Calculated properties

We ran r²SCAN on half-Heusler TiNiGe and found that its mean atomic volume is 14.8 Å³/atom.
We ran r²SCAN+D3(BJ) on a two-dimensional crystal of ScIn2Se4 (scandium indium selenide) (space group R-3m, rhombohedral) (1 ML) and found that its formation enthalpy is -1.00 eV per atom.
When CoNi2Cu2Al5 intermetallic (space group P4mm, tetragonal) is calculated with r²SCAN+rVV10 (remark: doubtful), the electron spin polarization in an energy window around EF is -3.34 %.
We ran HISS on a (001) surface slab of HfZrCuSi4 (hafnium zirconium copper silicide) (≈7-Å-thick layer with the outermost Cu substituted by Zn, indices in the ordered crystal's lattice basis) and found that its vacuum work function is 4.44 eV.
When the (10-11) facet of TiMo4 intermetallic (space group R-3m, rhombohedral) (slab thickness = 11.0 Å) is calculated with HSE (remark: doubtful: it includes the strain energy of another functional's geometry), the surface formation energy is 3.52 J/m².
When a two-dimensional crystal of ordered W0.5Mo0.5S1.5Se0.5 (space group Pm, monoclinic) (1 ML) is calculated with LDA (remark: doubtful), the electron affinity χ is 4.38 eV.
We ran r²SCAN+D3(BJ) on GaSe (space group Cm) and found that its B0 is 31 GPa. Experimentally, GaSe (P-6m2) has a bulk modulus of 35.5 GPa (synchrotron X-ray diffraction in a diamond anvil cell).
When an ordered Cd0.25Zn0.75Se0.5Te0.5(11-20) slab (space group R3m, rhombohedral) (slab thickness = 4.2 Å) is calculated with HSE, the calculated VBM–CBM gap is 3.10 eV.
When carbon incorporated on the nitrogen sublattice (C_N) (site 4 of 4) in ordered In0.25Al0.75N (space group Pm, monoclinic) (dopant: C, 6.25%) is calculated with r²SCAN, the total magnetization of the cell is 0.999 μB and the maximum spin magnetic moment on a single atom is 0.314 μB.
We ran BEEF-vdW on the (110) facet of Fe4ZnGa intermetallic (space group C2/m, monoclinic) (slab thickness = 3.5 Å) and found that its calculated VBM–CBM gap is 0.00 eV.
We ran HSE on In2Ga4As5Sb (space group C2, monoclinic) and found that its calculated largest energy gap near the Fermi level is 0.751 eV and its calculated HOMO-LUMO energy gap ΔEHL is 0.751 eV.
We ran AM05 on hydrogen incorporated on the oxygen sublattice (H_O) in antiperovskite Ba3SnO (space group Pm-3m, cubic) (1-in-8 replacement) (remark: doubtful: it includes the strain energy of another functional's geometry) and found that its substitution energy is 4.91 eV.
When the (100) facet of ZrTiTe3 (zirconium titanium telluride) (space group P21/m, monoclinic) (slab thickness = 13.5 Å) is calculated with r²SCAN+SOC, the vacuum work function is 4.98 eV.
When antimony incorporated on the selenium sublattice (Sb_Se) (site 2 of 4) in ordered In0.25Ga0.75Se (space group Pmm2, orthorhombic) (1-in-16 replacement) is calculated with rVV10, the substitution energy is 1.81 eV.
We ran r²SCAN+D3(BJ) on YGeBi (space group Cmcm, orthorhombic) (remark: doubtful) and found that its density of states within about 0.4 eV of the Fermi energy is 0.326 states/eV per atom.
When Zr2N2O (space group I4/mmm) is calculated with HSE, the calculated largest energy gap near the Fermi level is 2.692 eV and the calculated HOMO-LUMO energy gap ΔEHL is 2.692 eV.